Computed values

Crystal & Symmetry & System & Theory & Remark & Result & lab value \\
\hline
LiBiCl2Br2 & Cmmm & sheet, 1 layer & PBE+D3(BJ) & - & mean distance to the nearest neighbour 2.672 Å; height between the outermost atoms 4.202 Å; lattice constant a 3.939 Å; lattice constant b 8.582 Å & - \\
CsCl-type CdCa & - & (110) surface plane, 10.7 Å film & PBEsol & - & mean distance to the nearest neighbour 3.186 Å; distance between the film's outermost nuclei 8.260 Å; shortest distance between two atoms 3.164 Å & - \\
orthorhombic sodium tetrafluoroborate & - & (001) surface plane, 13.8 Å film & r2SCAN & - & mean distance to the nearest neighbour 1.548 Å; distance between the film's outermost nuclei 12.40 Å; shortest distance between two atoms 1.389 Å & - \\
AlOs$_2$Ta & Fm-3m & (110) surface plane, 8.7 Å film & PBEsol & - & mean distance to the nearest neighbour 2.603 Å; distance between the film's outermost nuclei 6.844 Å; shortest distance between two atoms 2.551 Å & - \\
NiTeSe & P3m1 & (11-20) surface plane, 3.7 Å film & r2SCAN & - & mean distance to the nearest neighbour 2.363 Å; distance between the film's outermost nuclei 2.007 Å; shortest distance between two atoms 2.344 Å & - \\
InSc$_5$N$_6$ & C2/m & (100) surface plane, 20.5 Å film & PBE & - & mean distance to the nearest neighbour 2.233 Å; distance between the film's outermost nuclei 18.34 Å; shortest distance between two atoms 2.202 Å & - \\
CsCl-type HgLa & - & (110) surface plane, 8.3 Å film & PBE & - & mean distance to the nearest neighbour 3.315 Å; distance between the film's outermost nuclei 5.358 Å; shortest distance between two atoms 3.312 Å & - \\
zinc-blende InP & F-43m & (110) surface, 8.4 Å film & PBE & - & mean distance to the nearest neighbour 2.550 Å; distance between the film's outermost nuclei 6.801 Å; shortest distance between two atoms 2.540 Å & - \\
K2ZrF6 & C2/c & - & PBEsol & doubtful & mean distance to the nearest neighbour 2.208 Å; lattice constant c 6.913 Å & a = 6.566, b = 11.444, c = 6.942 Å (295 K, synchrotron powder X-ray diffraction, on the paper's own axes) \\
TiZrSe$_4$ & P2/m & isolated sheet, 1 layer & PBE+D3(BJ) & - & mean distance to the nearest neighbour 2.591 Å; height between the outermost atoms 3.212 Å; lattice constant a 3.623 Å; lattice constant b 6.277 Å & - \\
ZnMgO$_2$ & R-3m & (10-10) surface plane, 4.3 Å film & PBEsol & - & mean distance to the nearest neighbour 1.893 Å; distance between the film's outermost nuclei 4.453 Å; shortest distance between two atoms 1.761 Å & - \\
SnSiO$_4$ & - & slab cut parallel to the (010) plane, about 9 Å thick ({100} on the underlying tetragonal axes), with S for the outermost O & PBEsol & - & mean distance to the nearest neighbour 1.834 Å; height between the outermost atoms 10.82 Å; distance from a replaced site to the nearest atom of the rest of the film 2.151 Å & - \\
2H-vanadium disulfide & P6$_3$/mmc & isolated sheet, 4 layers & PBE+D3(BJ) & - & mean distance to the nearest neighbour 2.347 Å; height between the outermost atoms 20.54 Å; mean spacing of the layers 5.847 Å & - \\
ZrHf$_3$Se$_8$ & P-3m1 & isolated sheet, 2 layers & PBE+D3(BJ) & - & mean distance to the nearest neighbour 2.671 Å; height between the outermost atoms 9.269 Å; mean spacing of the layers 6.092 Å & - \\
InGaO3 & R-3 & (0001) surface, 9.5 Å film & PBE & - & mean distance to the nearest neighbour 2.010 Å; distance between the film's outermost nuclei 7.351 Å; shortest distance between two atoms 1.931 Å & - \\
AuMg$_3$ & P6$_3$/mmc & (0001) surface plane, 12.9 Å film & PBE & - & mean distance to the nearest neighbour 2.771 Å; distance between the film's outermost nuclei 11.32 Å; shortest distance between two atoms 2.712 Å & - \\
Al$_2$Mg & Cmcm & (100) surface plane, 6.2 Å film & PBE & - & mean distance to the nearest neighbour 2.878 Å; distance between the film's outermost nuclei 4.397 Å; shortest distance between two atoms 2.815 Å & - \\
orthorhombic tridymite (SiO2) & C2221 & (110) surface, 4.4 Å film & PBE & - & mean distance to the nearest neighbour 1.639 Å; distance between the film's outermost nuclei 2.285 Å; shortest distance between two atoms 1.618 Å & - \\
CoNiGe2 & Pmn21 & (010) surface, 15.8 Å film & PBEsol & - & mean distance to the nearest neighbour 2.325 Å; distance between the film's outermost nuclei 15.02 Å; shortest distance between two atoms 2.302 Å & - \\
zinc-blende AlAs & F-43m & (110) surface, 10.0 Å film & PBEsol & - & mean distance to the nearest neighbour 2.445 Å; distance between the film's outermost nuclei 8.486 Å; shortest distance between two atoms 2.425 Å & - \\
MoSi2 & - & (001) film, about 8 Å thick, with As for the outermost Si & PBEsol & - & mean distance to the nearest neighbour 2.614 Å; height between the outermost atoms 6.721 Å; distance from a replaced site to the nearest atom of the rest of the film 2.672 Å & - \\
ZnMg$_2$ & I4/mmm & (101) surface plane, 15.5 Å film & PBE & - & mean distance to the nearest neighbour 2.854 Å; distance between the film's outermost nuclei 14.30 Å; shortest distance between two atoms 2.827 Å & - \\
Pb2ZrTiO6 & Amm2 & (010) surface, 4.0 Å film & PBE & - & mean distance to the nearest neighbour 1.984 Å; distance between the film's outermost nuclei 3.619 Å; shortest distance between two atoms 1.765 Å & - \\
GaN & - & (110) film, about 10 Å thick, with In for the outermost Ga & PBEsol & - & mean distance to the nearest neighbour 1.959 Å; height between the outermost atoms 8.393 Å; distance from a replaced site to the nearest atom of the rest of the film 2.055 Å & - \\